DFT results

GeSiN2O (space group No. 8) | PBEsol (remark: doubtful: it includes the strain energy of another functional's geometry) | ΔH_f: -1.17 eV per atom
MoSi2-type Ti2Zn (space group I4/mmm) | MACE-MPA-0 (machine-learned potential) (remark: doubtful: it relaxed to a cell whose proportions differ from the given one's by over 8%) | ΔH_f: -0.16 eV per atom
CrB-type SrSi | SevenNet-l3i5 (machine-learned potential) | ΔH_f: -0.47 eV per atom [measured: formation enthalpy -103.4 kJ/mol (powder, 298 K, Knudsen effusion mass spectrometry and weight loss)]
CaCuP (space group No. 194) | PET-MAD-S 1.6 (machine-learned potential) | ΔH_f: -1.00 eV per atom
B2 ScAg (space group No. 221) | MACE-MPA-0 (machine-learned potential) | ΔH_f: -0.29 eV per atom [measured: formation enthalpy -52.5 kJ/mol]
CsKAgInCl6 (space group No. 216) | PET-OMAD-S (machine-learned potential) | ΔH_f: -1.40 eV per atom
NiAs-type ZrTe (space group No. 194) | PET-OMAD-S (machine-learned potential) | ΔH_f: -0.92 eV per atom
ZrSn3Se7S (space group No. 8) | r2SCAN (remark: doubtful: it includes the strain energy of another functional's geometry) | ΔH_f: -0.68 eV per atom
K2Na2Pb2PN3 (space group No. 42) | PBEsol (remark: doubtful: it includes the strain energy of another functional's geometry) | ΔH_f: 0.39 eV per atom
In3SbP2 (space group No. 119) | PBE+D3(BJ) | ΔH_f: -0.08 eV per atom
Na3AsSe4 (space group No. 114) | PBE | ΔH_f: -0.70 eV per atom
Ge4Si (space group C2/m) | LDA (remark: doubtful: it includes the strain energy of another functional's geometry) | ΔH_f: 0.02 eV per atom